DFT results

* sinoite (Si2N2O), +2.4% biaxial strain in the (010) plane: PBE calculated smallest direct gap 4.612 eV
* Sr2TiIrS6 [I4/m]: MACE-MPA-0 (machine-learned potential) shear modulus (Hill average) 29.66 GPa, Young's modulus (Hill average) 79.14 GPa, elastic constant C11 122.8 GPa, elastic constant C12 63.43 GPa, elastic constant C13 58.12 GPa, elastic constant C33 112.5 GPa
* alpha-Si3N4: PBEsol calculated band gap 4.66 eV [experimental value: optical gap 5.6 eV (powder, diffuse reflectance edge)]
* Sr2ZrTiO6 [P4/mmm]: HSEsol calculated smallest direct gap 3.672 eV
* Fe3Pt2Ni3 [Pmmm, No. 47], +0.5% biaxial strain in the (010) plane: PBEsol lattice constant a 3.651 Å, lattice constant b 3.645 Å, lattice constant c 7.266 Å, density 12.60 g/cm³, mean distance to the nearest neighbour 2.570 Å, shortest distance from Pt to its first shell of neighbours 2.567 Å
* LaTeCl [P4/nmm, No. 129], -1.2% uniaxial strain along [110]: r2SCAN (remark: without LO-TO splitting) top optical phonon 246 cm⁻¹
* Cu2CdSnO4 [P-3m1, No. 164], at 2 GPa: PBE+D3(BJ) volume 12.5 Å³ per atom
* SnSi4Ge5 [I-4], -1% uniaxial strain along [100]: HSE06@PBE calculated smallest direct gap 1.686 eV
* TiNbCu3 [I4mm, No. 107], +2.25% shear strain between [110] and [001]: PBEsol mean distance to the nearest neighbour 2.530 Å, shortest distance from Cu to its first shell of neighbours 2.471 Å, longest distance from Cu to its first shell of neighbours 3.233 Å
* HfZrTi2Ge4Si4 [C222, No. 21], +0.75% uniaxial strain along [010]: LDA density of states within about 0.4 eV of the Fermi level 0.374 states/eV per atom
* Ge3C [P3m1, No. 156]: WC density of states within about 0.2 eV of the Fermi level 0.144 states/eV per atom
* CdZnS2 [R3m], +3.38% shear strain between [11-20] and [1-100]: HSE06@PBE calculated smallest direct gap 2.140 eV
* Hf4CN3 [R-3m, No. 166]: PBE density of states within about 0.2 eV of the Fermi level 0.266 states/eV per atom
* chalcopyrite CuTlSe2, -1.5% biaxial strain in the (110) plane: LDA volume 23.9 Å³ per atom [experimental value: unstrained CuTlSe2 (I-42d): volume 24.81 Å³/atom (diffraction)]
* Zr2Ti3N5 [R-3m, No. 166], -1% biaxial strain in the (0001) plane: AM05 density of states within about 0.2 eV of the Fermi level 0.383 states/eV per atom, energy relative to the unstrained cell 3.055 meV/atom, mean in-plane stress, positive in tension -4.845 GPa
* TaWS2Se2 [P3m1, No. 156], +0.75% uniaxial strain along [11-20]: PBE+D3(BJ) density of states within about 0.2 eV of the Fermi level 0.427 states/eV per atom, energy relative to the unstrained cell 0.565 meV/atom, uniaxial stress, positive in tension 1.354 GPa
* Cd2SSe [P3m1], P3m1 order with 50% unlike pairs: RPBE+D3 calculated band gap 0.92 eV
* YScInN3 [P3m1], +1.6% biaxial strain in the (10-10) plane: PBEsol energy relative to the unstrained cell 6.960 meV/atom, mean in-plane stress, positive in tension 5.538 GPa
* PbSi3CGe3 [Pmm2, No. 25], +1% biaxial strain in the (100) plane: PBEsol longest distance from C to its first shell of neighbours 2.035 Å, strain normal to the (100) plane -0.677 %
* TaNbN2 [Imm2, No. 44], -1% biaxial strain in the (100) plane: PBEsol volume 10.5 Å³ per atom
* SnHfO4 [P-421m]: r2SCAN volume 12.3 Å³ per atom
* Ca2WMoO8 [C2, No. 5]: optB88-vdW hole mass (harmonic mean over directions) 3.443 m_e
* TiReS2Se2 [P3m1, No. 156]: PBE+D3(BJ) largest spin moment on one atom 0.367 μB
* MgTiS3 [P4mm, No. 99]: SevenNet-l3i5+D3(BJ) (machine-learned potential) volume 23.9 Å³ per atom